NiFe (space group R-3m) by DFT (PBE) → volume per atom 11 Å3/atom [lab value: NiFe (P4/mmm): volume = 11.49 Å³/atom (diffraction)]
GaBSb2 (space group P3m1) by DFT-LDA → volume per atom 22 Å3/atom
Ge5Si (space group Imm2) by PET-OMat-S (machine-learned potential) → volume per atom 23 Å3/atom
ordered Mg0.2Zn0.8O (space group Imm2) by DFT (PBE) → volume per atom 12 Å3/atom
Ti3AlC2 (space group P63/mmc) by PET-OMat-S (machine-learned potential) → volume per atom 13 Å3/atom
ordered Ba0.5Sr0.5P2O6 (space group P2/m) by optB88-vdW → volume per atom 12 Å3/atom
wurtzite boron nitride by PBE+D3(BJ) → volume per atom 6 Å3/atom [lab value: BN (F-43m): volume = 5.91 Å³/atom (diffraction)]
Pb2V2Te5 (space group P-3m1) by rVV10 → volume per atom 30 Å3/atom
Cu2AuCl3 (space group P-3m1) by PET-MAD-S 1.6 (machine-learned potential) → volume per atom 18 Å3/atom
Sb3GaPAs3 (space group Pmm2) by DFT-LDA → volume per atom 23 Å3/atom
HfTe2 (space group P-3m1) by PBE+D3(BJ) → volume per atom 29 Å3/atom
La2Pd3IrGa4 (space group P4mm) by PET-MAD-S 1.6 (machine-learned potential) → volume per atom 19 Å3/atom
rock-salt SnTe (space group Fm-3m) by DFT-LDA → volume per atom 30 Å3/atom [lab value: volume = 31.55 Å³/atom (diffraction)]
ordered Hf0.5Zr0.5Mo2N3 (space group R3), under biaxial strain of -1.6% in the (0001) plane by PET-OMat-S (machine-learned potential) → volume per atom 11 Å3/atom
ordered Hf0.5Zr0.5MoO4 (space group C222) by MACE-MPA-0 (machine-learned potential) → volume per atom 14 Å3/atom
PbFCl-type CaFCl by DFT (PBE) → volume per atom 18 Å3/atom [lab value: volume = 17.23 Å³/atom (diffraction)]
WMo5 (space group P4/mmm), -0.8% uniaxial strain along [001] by EAM (force field) → volume per atom 16 Å3/atom
SrCd2As2 (space group P-3m1), under biaxial strain of +2.4% in the (0001) plane by PBE+D3 → volume per atom 26 Å3/atom
delafossite silver aluminate (space group R-3m) by PBEsol+U+D3 → volume per atom 11 Å3/atom [lab value: AgAlO2 (P63/mmc): volume = 11.09 Å³/atom (diffraction)]
chromium trioxide (CrO3) (space group Ama2), +3% strain applied along the [100] axis by PBE+D3(BJ) → volume per atom 15 Å3/atom [lab value: unstrained CrO3 (Ama2): volume = 14.71 Å³/atom (diffraction)]
ordered Mg0.5Cd0.5GaAlO4 (space group Imm2) by DFT (PBEsol) → volume per atom 11 Å3/atom
La2VMoN4 (space group P-6m2), under biaxial strain of +1% in the (0001) plane by PET-MAD-S 1.6 (machine-learned potential) (remark: doubtful: the cell isn't fully relaxed) → volume per atom 13 Å3/atom
Ti3V3C2N4 (space group C2/m) by DFT (PBE) → volume per atom 9 Å3/atom
PtCu3 (space group Pm-3m) by EAM (force field) → volume per atom 12 Å3/atom
gray selenium, under 2 GPa by PBE+D3(BJ) → volume per atom 23 Å3/atom [lab value: Se (P3121) at ambient pressure: volume = 26.10 Å³/atom (diffraction)]
hcp copper (space group P63/mmc), under biaxial strain of +1.5% in the (10-10) plane by DFT (PBEsol) → volume per atom 12 Å3/atom [lab value: unstrained Cu (Fm-3m): volume = 11.79 Å³/atom (293 K, diffraction)]
K3Cl2Br (space group P-6m2) by PET-MAD-S 1.6 (machine-learned potential) → volume per atom 33 Å3/atom
fluorite-type nickel disilicide, under biaxial strain of +1% in the (001) plane by PET-MAD-S 1.6 (machine-learned potential) → volume per atom 13 Å3/atom [lab value: unstrained NiSi2 (Fm-3m): volume = 13.17 Å³/atom (diffraction)]
BaMn8P4 (space group C2/m) by DFT (PBE) → volume per atom 15 Å3/atom
Hf2TaGeO8 (space group Pmm2), under 1.5 GPa by MACE-MPA-0 (machine-learned potential) → volume per atom 11 Å3/atom
FeCoO2 (space group R-3m) by PET-OMat-S (machine-learned potential) (remark: doubtful: it relaxed to a cell whose proportions differ from the given one's by over 8%) → volume per atom 10 Å3/atom
MoAl5 (space group P6322) by EAM (force field) → volume per atom 17 Å3/atom [lab value: volume = 15.43 Å³/atom (diffraction)]